Computed values

We ran DFT (r2SCAN) on SnZnCu2Te2Se2 [P1, No. 1] and found that its average volume per atom is 25.8 Å3/atom.

When chalcopyrite GaAgTe2 is calculated with Boltzmann equation in r2SCAN, the wave-like tunneling fraction of the lattice thermal conductivity at 300 K from the Boltzmann transport equation with r2SCAN is 5.01 %, the κ_ph anisotropy ratio (max/min, 300 K, r2SCAN-BTE) is 1.02, the worst-direction phonon thermal conductivity k_ph at 300 K (Boltzmann transport, r2SCAN) is 1.69 W/mK, the mean fractional phonon linewidth at T = 300 K from r²SCAN Boltzmann transport calculations is 3.10 % and the r2SCAN BTE lattice thermal conductivity at 300 K, averaged over x, y and z is 1.70 W/mK. As measured, it has a thermal conductivity of 1 W/(m K) (chalcopyrite, 300 K).

We ran DFT (r2SCAN) on CuLaBaS3 (012) [Pnma, No. 62] and found that its γ_surf is 0.60 J/m².

When ZnSr2S3 [Pnma, No. 62] is calculated with r2SCAN+rVV10, the lowest exciton binding energy including phonon screening is 0.0659 eV, the phonon-screened radius of the lowest exciton is 10.9 Å, the 90th-percentile phonon energy weighted by contribution to ionic screening is 41 meV and the proportion of the lowest exciton's binding energy removed by lattice screening, whether it is direct or indirect is 57 %.

We ran DFT (r2SCAN) on Ga4ZnCu [Pmma, No. 51] and found that its rms group velocity of electrons at the Fermi energy is 10.85 10⁵ m/s, its plasma frequency along the a axis is 8.20 eV, its plasma frequency ω_p along b is 5.82 eV and its ω_p (E ∥ c) is 7.76 eV.

When Al5W [P6322, No. 182] is calculated with r2SCAN, from the optical spectrum, the Drude plasma energy ħω_p is 4.04 eV.

When TaAlO4 [C2/m, No. 12] (temperature: 300) is calculated with Boltzmann equation in r2SCAN, the r2SCAN BTE lattice thermal conductivity at 300 K, averaged over x, y and z is 17.57 W/mK, the lattice thermal conductivity along the least conductive direction at 300 K (r2SCAN) is 14.62 W/mK, the κ_ph anisotropy ratio (max/min, 300 K, r2SCAN-BTE) is 1.57, the mean fractional phonon linewidth at T = 300 K from r²SCAN Boltzmann transport calculations is 1.36 % and the wave-like tunneling fraction of the lattice thermal conductivity at 300 K from the Boltzmann transport equation with r2SCAN is 1.74 %. Experimentally, it has a thermal conductivity of 3.9 W/(m K) (polycrystal, 94.5% dense, 298 K, laser flash with DSC heat capacity).

We ran linear response in r2SCAN on Ti3MoAl2 [P-3m1] and found that its electron-phonon mass enhancement parameter λ is 0.17.

When wurtz-stannite ZnCu2SiS4 is calculated with DD-RSH-CAM with spin-orbit coupling, the computed difference between the lowest direct and fundamental band gaps (E_dir − E_g) in DD-RSH-CAM is 0.00 eV.

When MoMgYLiO6 [P21, No. 4] is calculated with DFT (r2SCAN), the heat of formation is -2.83 eV atom⁻¹.

We ran DFT (r2SCAN) on Ti4MgO8 [F-43m, No. 216] and found that its theoretical density is 3.81 g/cm^3, its energy relative to competing phases is 59 meV atom⁻¹, its cohesion energy is 6.50 eV atom⁻¹ and its Fermi-level density of states is 0.18 per eV per atom.

When HgSnAs2 [I-42d] (temperature: 300, grain: 20) is calculated with Boltzmann equation in PBEsol, the PBEsol-BTE average phonon linewidth normalized by frequency at 300 K is 2.00 % and the interband tunnelling share of κ_lat at 300 K (Boltzmann equation, PBEsol functional) is 5.35 %.

When the (100) surface of CdZn3Te4 [P-43m] is calculated with DFT (r2SCAN), the γ_surf is 0.39 J/m².

When Cs2SiSe2S [C2/m, No. 12] is calculated with r2SCAN+rVV10, the total magnetic moment per atom is 0.00 Bohr magnetons per atom.

When TiSc2O5 [Cmcm, No. 63] is calculated with hybrid DFT (HSE06), the κ_ph(300 K) along a from HSE06 Boltzmann transport calculations is 9.38 W/mK, the phononic thermal conductivity κ_ph parallel to the crystallographic b axis at 300 K from the BTE at the HSE06 level is 8.29 W/mK, the HSE06 κ_ph(300 K) along the crystallographic c axis from the Peierls–Boltzmann equation is 9.43 W/mK, the phonon mean free path at which the normalized cumulative κ_L reaches 0.5 (BTE with HSE06, T = 300 K) is 36.1 nm, the directionally averaged lattice thermal conductivity κ_L of the isotopically pure crystal at 300 K from the HSE06 phonon BTE is 9.04 W/mK and the Γ_4ph/Γ_total of heat-carrying modes (300 K, BTE, HSE06) is 9.0 %.

We ran DFT (r2SCAN) on In5Zn3Ba2 [Ibam, No. 72] and found that its heat of formation is -0.44 eV atom⁻¹.

We ran B3LYP on SiSe [Cmcm, No. 63] and found that its computed direct band gap is 1.41 eV, its computed band gap including spin-orbit coupling is 1.41 eV, its theoretical density is 2.10 g/cm^3 and its energy relative to competing phases is 60 meV atom⁻¹.

When CaGa9ZrO18B [P63/m, No. 176] is calculated with DFT (r2SCAN), the bulk modulus is 202 GPa.

When ZrHf5N5 [C2/m, No. 12] is calculated with DFT (r2SCAN), the theoretical density is 12.54 g/cm^3, the energy relative to competing phases is 48 meV atom⁻¹, the cohesion energy is 7.38 eV atom⁻¹ and the Fermi-level density of states is 0.31 per eV per atom.

We ran r2SCAN+U on CrCuTeO6 [Pnn2, No. 34] and found that its theoretical density is 6.08 g/cm^3, its energy relative to competing phases is 4 meV atom⁻¹ and its Fermi-level density of states is 0.09 per eV per atom.

When Mg5Se4S [Cmc21] is calculated with HSEsol, the average volume per atom is 25.1 Å3/atom.

When ThLu3 [P63/mmc, No. 194] is calculated with DFT (r2SCAN) (remark: the magnetic order is undecided), the total magnetic moment per atom is 0.23 Bohr magnetons per atom.

We ran Boltzmann equation in r2SCAN+rVV10 on CaCd3Se4 [I-42m] and found that its wave-like tunneling fraction of the lattice thermal conductivity at 300 K from the Boltzmann transport equation with r2SCAN is 6.17 %, its maximum-to-minimum directional phonon thermal conductivity ratio at 300 K from vdW-corrected r²SCAN is 1.05, its lowest directional κ_L at 300 K (r2SCAN+vdW) is 1.88 W/mK, its r2SCAN+vdW average phonon linewidth-to-frequency ratio at 300 K is 2.9 % and its r2SCAN BTE lattice thermal conductivity at 300 K, averaged over x, y and z is 1.94 W/mK.

When the (211) surface of Mo2Si [I4/mcm] is calculated with DFT (r2SCAN), the E_vac − E_F is 4.48 eV.

When In2Se3 [Cc] (temperature: 600, bands: hse06, carriers: holes, doping: 19) is calculated with AMSET without the carriers' screening of phonons (r2SCAN's bands fitted to HSE06's, with spin-orbit coupling), the p-type Seebeck coefficient S (10¹⁹ cm⁻³, 600 K, AMSET) is 389 uV/K, the p-type PF_max (AMSET, 600 K) is 3.3 μW/(cm K²), the doping-optimised p-type AMSET power factor along the most favourable axis at 600 K is 6.9 μW/(cm K²), the thermoelectric power factor (PF) anisotropy ratio, best/worst axis, with hole doping optimized for the best axis (AMSET, T = 600 K) is 6.4 and the dimensionless figure of merit at 600 K, optimized over hole concentration, for an assumed phonon thermal conductivity is 0.18.

We ran DFT (r2SCAN) on the (211) surface of ε-Ti2N [P42/mnm] and found that its γ_surf is 2.66 J/m².

We ran B3LYP on InCu2BS4 [I-4, No. 82] and found that its average volume per atom is 18.6 Å3/atom.

When SnTi3O8 [Cmmm, No. 65] is calculated with r2SCANh, the computed VBM–CBM gap is 3.11 eV.

When Zr3LiTe6 [P-31m, No. 162] is calculated with r2SCAN+rVV10, the bulk modulus is 33 GPa.

We ran r2SCAN+rVV10 with independent particles and HSE06's gap, where absorption reaches 1 per μm on CuGeAsS [Pca21, No. 29] (remark: by direct transitions alone, 0.31 eV above the indirect gap) and found that its optical absorption edge taken at α = 1 μm⁻¹ is 1.31 eV.

When Hf2GeSb3 [P-4m2, No. 115] is calculated with DFT (r2SCAN), the computed VBM–CBM gap is 0.00 eV.

When MgNi4O8 [R-3m] (gap: HSE06, wavelength: 589, thickness: 500) is calculated with r2SCAN+U with independent particles and HSE06's gap, at long wavelengths, the long-wavelength refractive index (IPA) is 2.567 and the long-wavelength birefringence in the independent-particle approximation is 0.438.